Simulation summary

Within r²SCAN+rVV10, Co4Zr3Ge4 (space group Immm, orthorhombic) is found to have an average volume per atom of 14.7 Å³/atom.
Within PET-MAD-S 1.6 (machine-learned potential), alpha-TeO2 (space group P41212) is found to have an average volume per atom of 15.0 Å³/atom. In experiments on it, the volume is 14.70 Å³/atom (diffraction).
NiRhCaSi2 (space group I-4m2, tetragonal) (-1.2% [110] uniaxial strain) was studied in HSE06 hybrid DFT, where its average volume per atom equals 15.7 Å³/atom.
Within PET-OMat-S+D3(BJ) (machine-learned potential), BaLi2Te2 (space group P-3m1, trigonal) is found to have an average volume per atom of 30.0 Å³/atom.
Al3BP3Sb (space group P3m1, trigonal) (at 6 GPa) was studied in DFT-LDA, where its average volume per atom equals 18.4 Å³/atom.
wurtzite gallium phosphide (at 2 GPa) was studied in r²SCAN+D4, where its average volume per atom equals 19.6 Å³/atom. As measured, GaP (F-43m) at ambient pressure has a volume of 20.24 Å³/atom (diffraction).
strontium oxide (space group P63/mmc, hexagonal) (wurtzite input cell) was studied in DFT-LDA, where its average volume per atom equals 19.4 Å³/atom. In experiments on SrO (Fm-3m), the volume is 14.99 Å³/atom (diffraction).
Pb2CdS3 (space group Immm, orthorhombic) was studied in r2SCAN meta-GGA, where its average volume per atom equals 24.5 Å³/atom.
Within SOGGA, Mg4PbTe2SSe2 (space group Cm, monoclinic) is found to have an average volume per atom of 23.2 Å³/atom.
Within PET-MAD-S 1.6+D3(BJ) (machine-learned potential), CaMgBa2Se4 (space group P2/m, monoclinic) is found to have an average volume per atom of 28.9 Å³/atom.
B3AlAsSb3 (space group R3m, rhombohedral) was studied in HSEsol, where its average volume per atom equals 18.9 Å³/atom.
Ni2LiIO6 (space group R3, rhombohedral) was studied in HSE06 hybrid DFT, where its average volume per atom equals 10.5 Å³/atom.
MgHgS2 (space group P-4m2) was studied in DFT (PBEsol), where its average volume per atom equals 23.8 Å³/atom.
Within DFT-LDA, ZnCuAgSiTeSe3 (space group P1, triclinic) is found to have an average volume per atom of 22.9 Å³/atom.
Within r2SCAN meta-GGA, AlBAs2 (space group R3m) (at 5 GPa) is found to have an average volume per atom of 17.3 Å³/atom.
Within HSE06 hybrid DFT, Si3C (space group P-3m1, trigonal) (+2% [11-20] uniaxial strain) is found to have an average volume per atom of 14.8 Å³/atom.
Within DFT (PBEsol), CoIrMnSi (space group F-43m, cubic) (at 12 GPa) is found to have an average volume per atom of 11.6 Å³/atom.
Within WC, WNiF6 (space group R-3, rhombohedral) is found to have an average volume per atom of 13.0 Å³/atom.
LaYO3 (space group P21/m) was studied in PET-MAD-S 1.6 (machine-learned potential), where its average volume per atom equals 18.7 Å³/atom.
TaTlRa2O6 (space group Fm-3m, cubic) was studied in HSE06 hybrid DFT, where its average volume per atom equals 15.3 Å³/atom.
Within DFT (PBEsol), ZrMgNa2Se4 (space group P2/m, monoclinic) (+1% (010) biaxial strain) is found to have an average volume per atom of 23.0 Å³/atom.
rock-salt NaBr (space group Fm-3m) was studied in DFT (PBEsol), where its average volume per atom equals 25.9 Å³/atom. As measured, it has a volume of 26.64 Å³/atom (diffraction).
Within PET-MAD-S 1.6 (machine-learned potential), Na3FrI4 (space group Cmmm, orthorhombic) is found to have an average volume per atom of 40.6 Å³/atom.
Within DFT-LDA, Ga3Y6Cd2Si (space group I4mm, tetragonal) is found to have an average volume per atom of 21.9 Å³/atom.